lithium lutetium niobium oxide LiLu₂NbO₆ in R3, No. 146 by r2SCAN meta-GGA → lattice parameter a 5.444 angstrom, c-axis length 14.77 angstrom, mass density 7.172 g/cm3, average nearest-neighbour interatomic distance 2.005 angstrom
thortveitite-type Sc2Ge2O7 in C2/m by r2SCAN meta-GGA → lattice parameter a 6.573 angstrom, b lattice parameter 8.730 angstrom, c-axis length 4.932 angstrom, mass density 4.175 g/cm3, average nearest-neighbour interatomic distance 1.809 angstrom, β (conventional cell) 102.6 deg
Be1 Se3 Te2 Zn4 in Imm2, No. 44, -1% uniaxial deformation along [010] by r2SCAN meta-GGA → lattice parameter a 4.066 angstrom, b lattice parameter 4.035 angstrom, c-axis length 28.90 angstrom, mass density 5.342 g/cm3, average nearest-neighbour interatomic distance 2.462 angstrom, smallest first-neighbour distance of zinc 2.458 angstrom
In6 N1 P5 in Pmm2, No. 25 by r2SCAN meta-GGA → lattice parameter a 4.066 angstrom, b lattice parameter 12.29 angstrom, c-axis length 5.710 angstrom, mass density 4.989 g/cm3, average nearest-neighbour interatomic distance 2.427 angstrom
Mg2AlGa3O8 in R-3m by r2SCAN meta-GGA → lattice parameter a 5.870 angstrom, c-axis length 14.26 angstrom, mass density 4.833 g/cm3, average nearest-neighbour interatomic distance 1.948 angstrom
C2 Ge1 Si9 in Pmm2, No. 25 by r2SCAN meta-GGA → lattice parameter a 3.603 angstrom, b lattice parameter 3.604 angstrom, c-axis length 15.29 angstrom, mass density 2.922 g/cm3, average nearest-neighbour interatomic distance 2.187 angstrom, smallest first-neighbour distance of carbon 2.018 angstrom
cesium potassium chloride CsK₃Cl₄ in Cmmm, No. 65 by r2SCAN meta-GGA → lattice parameter a 9.218 angstrom, b lattice parameter 12.99 angstrom, c-axis length 4.568 angstrom, mass density 2.381 g/cm3, average nearest-neighbour interatomic distance 3.182 angstrom, avg. distance from K to its 6 NNs 3.205 angstrom
Al2 As1 P1 in R3m, No. 160, under biaxial strain of +0.75% in the (0001) plane by r2SCAN meta-GGA → lattice parameter a 3.970 angstrom, c-axis length 19.24 angstrom, mass density 3.033 g/cm3, average nearest-neighbour interatomic distance 2.399 angstrom, smallest first-neighbour distance of phosphorus 2.372 angstrom, maximum distance from P to its first-shell neighbors 2.409 angstrom
sodium gold telluride NaAuTe in P6₃mc, No. 186 by DFT (PBEsol) → lattice parameter a 4.629 angstrom, c-axis length 8.381 angstrom, mass density 7.423 g/cm3, average nearest-neighbour interatomic distance 2.892 angstrom
W2GaC in P63/mmc, at 6 GPa by r2SCAN meta-GGA → lattice parameter a 3.018 angstrom, mass density 14.47 g/cm3, average nearest-neighbour interatomic distance 2.261 angstrom, smallest first-neighbour distance of carbon 2.110 angstrom, maximum distance from C to its first-shell neighbors 2.110 angstrom, (V − V0)/V0 -2.630 %
TaPd5 in Cmmm by r2SCAN meta-GGA → lattice parameter a 3.952 angstrom, b lattice parameter 11.62 angstrom, c-axis length 3.962 angstrom, mass density 13.01 g/cm3, average nearest-neighbour interatomic distance 2.721 angstrom, smallest first-neighbour distance of tantalum 2.708 angstrom
Y-Ru compound YRu in Pm3̄m, No. 221 by r2SCAN meta-GGA → lattice parameter a 3.392 angstrom, mass density 8.080 g/cm3, average nearest-neighbour interatomic distance 2.938 angstrom
calcium hydride in Fm3̄m, No. 225 by r2SCAN meta-GGA → lattice parameter a 5.421 angstrom, mass density 1.755 g/cm3, average nearest-neighbour interatomic distance 2.347 angstrom, avg. distance from H to its 4 NNs 2.347 angstrom; vs lab value: CaH2 (distorted PbCl2 type, Pnma): density = 1.9 g/cm³
Fe-Al compound Fe₂Al in P3̄m1, No. 164 by r2SCAN meta-GGA → lattice parameter a 4.085 angstrom, c-axis length 2.557 angstrom, mass density 6.232 g/cm3, average nearest-neighbour interatomic distance 2.476 angstrom, avg. distance from Fe to its 14 NNs 2.697 angstrom
B19 VPt in Pmma, +4.5% uniaxial strain along [001] by r2SCAN meta-GGA → lattice parameter a 4.303 angstrom, b lattice parameter 2.668 angstrom, c-axis length 4.993 angstrom, mass density 14.25 g/cm3, average nearest-neighbour interatomic distance 2.647 angstrom, smallest first-neighbour distance of platinum 2.647 angstrom; vs lab value: VPt (Pmma): a = 4.413, b = 2.693, c = 4.767 Å (X-ray powder diffraction, on the paper's own axes)
CrB-type ScSi in Cmcm, -3% uniaxial strain along [010] by r2SCAN meta-GGA → lattice parameter a 4.023 angstrom, b lattice parameter 9.597 angstrom, c-axis length 3.668 angstrom, mass density 3.425 g/cm3, average nearest-neighbour interatomic distance 2.553 angstrom, smallest first-neighbour distance of scandium 2.695 angstrom; vs lab value: ScSi (Cmcm): a = 3.988, b = 9.882, c = 3.659 Å (powder, experimental cell quoted from ICSD 42946, on the paper's own axes); unstrained ScSi (CrB type, Cmcm): density = 3.36 g/cm³